Computed values

trigonal Co2Cu3In5 (P3m1, trigonal), at 12 GPa by r2SCAN -> calculated band-gap energy 0.00 eV
BaAlGeH (P3m1) by HSE06@PBE -> calculated band-gap energy 1.14 eV
orthorhombic Ag2SnSe3 (Cmc21, orthorhombic) by HSE06 -> calculated band-gap energy 0.73 eV; vs observed: Ag2SnSe3 (phase not stated): band gap = 0.84 eV (77 K, photoelectric measurements)
chalcopyrite MgSiP2 (I-42d, tetragonal), -4.5% uniaxial strain along [110], other dimensions held by LAK -> calculated band-gap energy 1.95 eV; vs observed: unstrained MgSiP2 (chalcopyrite, I-42d): band gap = 2.34 eV (UV-vis-NIR transmittance)
orthorhombic MgSi2O5 (Cmcm, orthorhombic) by r2SCAN -> calculated band-gap energy 5.14 eV
Y3Rh2Au (P4/mmm) by HSEsol -> calculated band-gap energy 0.00 eV
Fe2Al2Si (P-3m1) by r2SCAN -> calculated band-gap energy 0.00 eV
Sc2PbZrO6 (R3) by r²SCAN0 -> calculated band-gap energy 5.40 eV